First-principles data

compound; symmetry; system; method; remark; result; lab value
PdLi₂Sr; Cmcm; -; HSE06; -; "DOS within ~0.2 eV of EF 0.331 states/eV per atom; G_VRH 13.56 GPa; isotropic Young's modulus in the Voigt–Reuss–Hill (VRH) scheme 34.65 GPa; polycrystalline Poisson's ratio ν (Hill average) 0.278; polycrystalline P-wave velocity 3.503 km/s; aggregate shear-wave velocity VS 1.943 km/s"; -
Al₂RuTi; F4̄3m; +1.5% (111) biaxial strain; r2SCAN; -; conduction-band effective mass 0.40 m_e; -
Pb₃O₄ (red lead); Pbam; 6 GPa; r2SCAN; -; V/N 15.5 A^3/atom; Pb3O4 (P42/mbc) at ambient pressure: volume 18.20 Å³/atom (293 K, diffraction)
C12H6Se6; C2/c; at 8 GPa; r2SCAN+D3(BJ); -; "largest Se–ligand distance in the first coordination shell 1.900 Å; relative volume variation -24.75 %"; -
Al₂In₃BP₆; P3m1; -; WC; doubtful: it includes the strain energy of another functional's geometry; E_form -0.16 eV atom⁻¹; -
Ni₉FeTi₂; P4/mmm; -; HISS; -; calculated Eg 0.00 eV; -
Ni₂La₂O₅; C2/c; 4 GPa; PBEsol; -; net magnetic moment μ 0.13 μB per atom; -
chalcopyrite copper aluminum ditelluride; -; -1.5% [001] uniaxial strain; PBEsol; -; conduction-band effective mass 0.10 m_e; -
NbTaLa₂O₈; P2; applied [100]–[010] shear of +2.25%; G0W0+BSE; doubtful; "binding energy Eb of the lowest-energy direct exciton 0.941 eV; index of refraction at 589 nm (excitons included) 2.170"; -
CsBrF₆ (cesium hexafluorobromate); R3̄m; -; HSE06; -; V/N 19.9 A^3/atom; CsBrF6 (R-3): volume 17.48 Å³/atom (diffraction)
KSnAs; P63mc; -; PBEsol; -; hole effective mass (harmonic mean over directions) 0.305 m_e; -
UCu₄O₅; I4/m; -; SevenNet-0+D3(BJ) (machine-learned potential); without LO-TO splitting; top zone-centre optical mode 641 1/cm; -
Sr3Pb5O8; Cm; -; HSE06; -; calculated Eg^dir 2.699 eV; -
D019 Ir₃Mo; -; uniaxially strained by +3% along [11̄00], zero transverse strain; r2SCAN-L; -; "DOS within ~0.2 eV of EF 0.686 states/eV per atom; strain energy Es 21.41 meV atom⁻¹; uniaxial stress (tension positive) 15.50 GPa"; -
Ba2UMnS6; Fm-3m; +1.5% uniaxial strain along [110]; SevenNet-0 (machine-learned potential); -; "strain energy Es 0.986 meV atom⁻¹; uniaxial stress (tension positive) 0.844 GPa"; -
Al₂Sc₂YN₅; C2/m; +1% (001) biaxial strain; PBEsol; -; "hole effective mass (harmonic mean over directions) 0.461 m_e; strain energy Es 2.996 meV atom⁻¹; average of the two in-plane principal stresses (tension taken as positive) 4.576 GPa"; -
ZnIr₃V₂; P4/mmm; -; LDA; -; DOS within ~0.2 eV of EF 0.903 states/eV per atom; -
Ga₂Ca₆O; Fm3̄m; -; AM05; -; DOS within ~0.2 eV of EF 1.082 states/eV per atom; -
Ga5N3Se3; Pmm2; -; PET-MAD-S 1.6 (machine-learned potential); -; V/N 16.3 A^3/atom; -
DyCu2Pb; Fm-3m; -; r2SCAN; -; "DOS within ~0.2 eV of EF 1.999 states/eV per atom; average Fermi velocity 1.257 10⁵ m/s; spin polarization ratio near the Fermi energy -88.57 %; G_VRH 21.38 GPa; isotropic Young's modulus in the Voigt–Reuss–Hill (VRH) scheme 58.16 GPa; elastic modulus C11 86.51 GPa"; -
CaP₂GeO₆; R3̄; in the CaB₂GeO₆ lattice; AM05; doubtful: the cells may be in different spin or electronic states, so their differences needn't come from the stated change; calculated Eg 2.90 eV; -
CuTiHf; P4/nmm; -1.5% (110) biaxial strain; r2SCAN; -; "lattice parameter a 3.067 Å; unit cell dimension c 10.57 Å; calculated density 9.690 g/cm3; mean distance to the closest neighbouring atom 2.681 Å; minimum first-shell coordination distance d_min of Hf 2.816 Å; largest Hf–ligand distance in the first coordination shell 3.344 Å"; -
Sn₂Nb; Fddd; -; AM05; doubtful: it includes the strain energy of another functional's geometry; E_form -0.15 eV atom⁻¹; -
Fe₂S₃N; Pm; -; BEEF-vdW; -; "DOS within ~0.4 eV of EF 0.544 states/eV per atom; spin polarization ratio near the Fermi energy -27.39 %; largest atomic spin magnetic moment 0.911 μB"; -